1. C6N4 in P2_1/c, (010)-plane biaxial strain: +0.8%: rev-vdW-DF2 energy difference ΔE with respect to the unstrained lattice -0.069 meV per atom, average in-plane normal stress (+ tensile, − compressive) 0.137 GPa
2. URh2Ge2 in I4/mmm, +0.8% uniaxial strain along [100]: PBEsol+SOC density of states within about 0.4 eV of the Fermi energy 1.383 states/eV per atom, maximum site-projected spin moment 1.595 Bohr magnetons, maximum absolute site-resolved orbital moment m_orb 2.672 Bohr magnetons
3. K2AgCuTe2 in P-6m2: r2SCAN50 theoretical E_g^dir 3.750 eV
4. AgPSe in Pnma, -0.8% biaxial strain in the (001) plane: DFT-r2SCAN V/N 22.5 Å^3/atom
5. NpNi2 in R-3m: DFT-PBEsol V/N 13.8 Å^3/atom; vs measured: NpNi2 (Fd-3m): volume 14.90 Å³/atom (diffraction)
6. GaNbO4 in Cmmm: DFT-PBEsol directionally averaged hole effective mass (harmonic mean) 1.756 m₀, G_H 97.41 GPa, VRH-averaged elastic modulus E 251.5 GPa, ν_VRH 0.291, polycrystalline P-wave velocity 7.573 km/s
7. V2CrMn in P4/mmm: DFT (LDA) C13 149.0 GPa, C33 522.2 GPa, C44 79.77 GPa, ν_VRH 0.319, polycrystalline P-wave velocity 7.445 km/s, polycrystalline transverse sound velocity 3.838 km/s
8. chalcopyrite AgGaS2 in I-42d, (100)-plane biaxial strain: +2.4%: DFT-r2SCAN electron effective mass 0.17 m₀